r2SCAN predicts that the (110) surface of Fe2CoMn intermetallic [P4/mmm, no. 123] (3.9-Å-thick slab) has a density of states at the Fermi level of 0.909 states/eV per atom, a spin polarisation near the Fermi level of -67.23 % and a largest spin moment on one atom of 3.552 μB.
PBE+D3(BJ) predicts that a sheet of bismuth tantalum selenide (BiTaSe4) [Cm, no. 8] (1L) has a cleavage energy of 0.44 J/m2.
RPBE gives Mg2ZnCdW4O16 [C2, no. 5] (remark: doubtful: it includes the strain energy of another functional's geometry) a formation energy of -1.97 eV/atom.
LDA gives the (100) surface of HInO2 [Pmn21, no. 31] (8.1-Å-thick slab) (remark: doubtful) a shortest distance between two atoms of 1.104 Å.
r2SCAN predicts that the (11-20) surface of CoAgCu intermetallic [P3m1, no. 156] (4.0-Å-thick slab) (remark: not the ground state) has a work function of 4.30 eV.
rev-vdW-DF2 gives a neutral missing molybdenum atom (site 1 of 2) in molybdenum tin sulfide (Mo3SnS8) [P-6m2, no. 187] (supercell of 36 atoms) a density of states within about 0.4 eV of the Fermi level of 0.166 states/eV per atom.
PBE gives hafnium titanium tin oxide (HfTiSn2O8) [Imm2, no. 44] a formation energy of -2.36 eV/atom.
LDA predicts that a sheet of SnSe2 (tin(IV) selenide) has an ionization potential of 6.12 eV.
LDA predicts that a neutral missing silicon atom (site 1 of 2) in GeSi3O8 [Cmmm, no. 65] (supercell of 24 atoms) (remark: doubtful: the moment doesn't fit the electron count, so bands are partly filled on this k-mesh) has a net spin moment of the cell of 3.642 μB and a largest spin moment on one atom of 0.475 μB.
PET-OMat-S (machine-learned potential) gives cadmium substituting for silver (site 2 of 3) in AuAg5 intermetallic [P-3m1, no. 164] (1 out of 20) a substitution energy of -0.27 eV.
LDA predicts that gray antimony (Sb) (remark: doubtful) has a density of states within about 0.2 eV of the Fermi level of 0.065 states/eV per atom.
HSE03 gives the (100) surface of rutile germania (11.1-Å-thick slab) a calculated smallest direct gap of 3.659 eV. Experimentally, bulk GeO2 (rutile, P42/mnm) has a band gap of 4.6 eV (single crystal, spectroscopic ellipsometry).
r2SCAN predicts that nitrogen substituting for boron in ThB2C [R-3m, no. 166] (1 out of 12) has a substitution energy of 1.94 eV.
r2SCAN gives aluminum substituting for silicon in SnSiC2 [R3m, no. 160] (1 out of 7) (remark: doubtful: it includes the strain energy of another functional's geometry) a substitution energy of 0.55 eV.
r²SCAN+D4 gives a neutral missing oxygen atom (site 3 of 3) in magnesium zinc oxide (MgZn2O3) [Cmc21, no. 36] (supercell of 24 atoms) a calculated widest gap near the Fermi level of 1.827 eV and a calculated gap between filled and empty levels of 1.827 eV. In the lab, MgZn2O3 (alloy, P63mc) shows a band gap of 3.99 eV (film, optical transmission).
r2SCAN predicts that the (0001) surface of 4H-germanium [P63/mmc, no. 194] (H-passivated thin film, t = 13.4 Å) has an electron affinity of 3.88 eV.
PBEsol predicts that antimony substituting for calcium in calcium cadmium phosphide (CaCd2P2) [P-3m1, no. 164] (1 out of 6) has a calculated widest gap near the Fermi level of 0.738 eV and a calculated gap between filled and empty levels of 0.000 eV. Experimentally, undoped CaCd2P2 (P-3m1) has a band gap of 1.58 eV (powder, photoluminescence).
MACE-MPA-0 (machine-learned potential) gives Co2PdNi intermetallic [R-3m, no. 166] an elastic constant C44 of 62.87 GPa, a Poisson's ratio (Hill average) of 0.318, a longitudinal speed of sound in a polycrystal of 5.487 km/s, a transverse speed of sound in a polycrystal of 2.836 km/s and an elastic Debye temperature of 409.7 K.
PW91 predicts that the (111) surface of Ni (nickel) (8.0-Å-thick slab) has a density of states within about 0.2 eV of the Fermi level of 1.860 states/eV per atom, a spin polarisation near the Fermi level of -81.20 % and a largest spin moment on one atom of 0.662 μB.
PBEsol predicts that TiNiGe [Pnma] has a formation energy of -0.75 eV/atom.
PW91 gives a sheet of GeSSe (remark: doubtful) an ionization potential of 6.10 eV.
SevenNet-l3i5 (machine-learned potential) predicts that arsenic substituting for silicon (next to 4 Co and 6 Ni) in cobalt nickel silicide (CoNi3Si2) [Pmc21, no. 26] (1 out of 8) has a substitution energy of 1.05 eV.
PBEsol predicts that the (001) surface of palladium selenide (Pd4Se) [P-421c, no. 114] (11.3-Å-thick slab) has a work function of 4.82 eV.
PBEsol gives the (010) surface of LaYSc2O6 [Cm] (5.2 Å film) an ionization potential of 4.38 eV.